First-principles data

At the SCAN level, monoclinic Ge₃O₈Pb (C2/m) (uniaxial strain ε = +0.8% along [010]) shows a hole effective mass mh* harmonically averaged over directions of 1.448 m0.

At the SCAN+rVV10 level, orthorhombic C₂N₅Nb₇ (Immm) ((010)-plane biaxial strain: -1%) shows a density of states N(E) averaged over approximately EF ± 0.4 eV of 0.413 states/eV per atom.

According to rMS-RPBEl, cubic AlLiPdZr (P4̄3m) has a volume per atom of 16 Å³ per atom.

At the PET-OMat-S+D3(BJ) (machine-learned potential) level, C18H10Cl2N2O4 (P21/c) shows a volume per atom of 10 Å³ per atom. In the lab, C18H10Cl2N2O4 (P21/c) shows a volume of 10.73 Å³/atom (300 K, diffraction).

At the Stillinger-Weber (force field) level, rhombohedral CdHg₂S₂Se (R3m) shows a bulk modulus B of 62 GPa.

According to PBEsol+DMFT, LaMn2Sn2N (Cmmm) has a computed bandgap of 0.0 eV.

According to r2SCAN, hexagonal MnNi₃ (P6₃/mmc) (remark: doubtful) has a bulk modulus B of 178 GPa.

According to GW (G0W0 from PBE), Ruddlesden-Popper O₄Sr₂Ti (I4/mmm) ((001)-plane biaxial strain: +1.5%) has a computed bandgap of 3.7 eV. Measurements on unstrained O4Sr2Ti (Ruddlesden-Popper n=1 layered perovskite, tetragonal, I4/mmm) find a band gap of 3.33 eV (powder, UV-Vis diffuse reflectance).